Task: estimate the r²SCAN+rVV10 result for Ta2Nb2Co (I4/mmm, No. 139).
Answer: atomic volume 16.2 Å3/atom

Q: What does DFT (PBEsol) give for Cd2Zn2Se3Te (Pm) (+6.75% shear strain between [001] and [010])?
A: The computed minimum direct energy gap is 0.579 eV.

Task: estimate the WC result for LiYPdPb (F-43m, No. 216).
Answer: computed minimum direct energy gap 0.777 eV

Q: What does BEEF-vdW give for LaZn2Ge2 (P-3m1)?
A: The computed energy gap is 0.00 eV.

Task: estimate the HSE06 hybrid DFT result for Cu2Au (Cmcm).
Answer: mean density of states in a window of roughly ±0.2 eV centred on EF 0.228 states/eV per atom

Q: What does optB88-vdW give for ordered InTe0.5Se0.5 (P4mm, No. 99)?
A: The θD^el is 159.7 K.

Q: What does DD-RSH-CAM give for CdRh2O4 (Fd-3m) (on the lattice of ZnRh2O4)?
A: The computed minimum direct energy gap is 3.879 eV.

Task: estimate the PET-OMAD-S (machine-learned potential) result for TiNb2CN2 (P-3m1, No. 164).
Answer: isotropic shear modulus μ (Hill approximation) 132.9 GPa, polycrystalline Young's modulus (Hill) 343.8 GPa, elastic stiffness coefficient c11 437.0 GPa, elastic stiffness coefficient c12 165.0 GPa, elastic stiffness coefficient c13 220.6 GPa and elastic stiffness coefficient c33 404.6 GPa

Task: estimate the PET-MAD-S 1.6+D3(BJ) (machine-learned potential) result for CaAg2SiS4 (I222, No. 23) (remark: without LO-TO splitting).
Answer: highest phonon wavenumber at q = 0 (without LO–TO splitting) 513 cm-1

Q: What does HSE06 hybrid DFT give for Ag2Zn2In2TeSe5 (P1, No. 1)?
A: The computed energy gap is 0.95 eV.

Q: What does DD-r²SCANH give for ZnAsS3 (C2/m) (+1.5% biaxial strain in the (001) plane, other dimensions held)?
A: The computed minimum direct energy gap is 3.155 eV.

Task: estimate the DFT (PBEsol) result for Hf2PdCu2 (I4/mmm, No. 139).
Answer: ΔEf -0.30 eV per atom

Task: estimate the DFT (PBEsol) result for V4CrFe (P4/mmm, No. 123) (biaxial ε∥ = +1%, (001) plane).
Answer: mean density of states in a window of roughly ±0.2 eV centred on EF 0.693 states/eV per atom, strain energy Es 3.188 meV per atom and half-trace of the in-plane stress tensor (compression negative) 4.289 GPa

Q: What does r2SCAN meta-GGA give for MgAgAs-type TiPtGe (biaxial ε∥ = +0.8%, (001) plane) (remark: without LO-TO splitting)?
A: The highest phonon wavenumber at q = 0 (without LO–TO splitting) is 250 cm-1.

Q: What does mTASK give for NaCd2ScSe3S (Cm, No. 8)?
A: The reciprocal of the direction-averaged inverse hole effective mass is 1.130 m₀.

Task: estimate the DFT (PBEsol) result for zincblende strontia.
Answer: atomic volume 21.2 Å3/atom
As measured, SrO (Fm-3m) has a volume of 17.01 Å³/atom (diffraction).

Task: estimate the r2SCAN meta-GGA result for nickel metasilicate (R-3, No. 148) (-2.25% strain along [0001], no Poisson relaxation).
Answer: net spin moment 0.40 μ_B/atom

Task: estimate the DFT (PBEsol) result for AgZn3 (I4/mmm, No. 139) (at the lattice parameters of PdZn3) (remark: doubtful).
Answer: ⟨vF⟩ 11.41 10⁵ m/s

Q: What does GAM give for CaCu2In (P4/mmm)?
A: The lowest zone-centre optic mode frequency (negative when imaginary) is 63.84 cm-1.

Task: estimate the HSE06 hybrid DFT result for BaSrCa2P2O (I4mm, No. 107) (ε_[001] = +0.5%, uniaxial).
Answer: computed minimum direct energy gap 1.495 eV, strain energy Es 0.157 meV per atom and stress along the uniaxial loading direction (positive for tension) 0.405 GPa

Q: What does TM give for W2Co3Al (Cmmm, No. 65) (biaxial ε∥ = -3.6%, (001) plane)?
A: The mean density of states in a window of roughly ±0.2 eV centred on EF is 0.940 states/eV per atom.

Q: What does DD-r²SCANH give for Mg3CdO4 (Cmmm) (at 5 GPa)?
A: The computed minimum direct energy gap is 5.746 eV.

Q: What does r2SCAN meta-GGA give for Cu2HgSnSSe3 (Cm, No. 8)?
A: The ΔEf is -0.35 eV per atom.

Q: What does N12 give for PbSi6C2Ge5 (R3m, No. 160)?
A: The ΔEf is 0.37 eV per atom.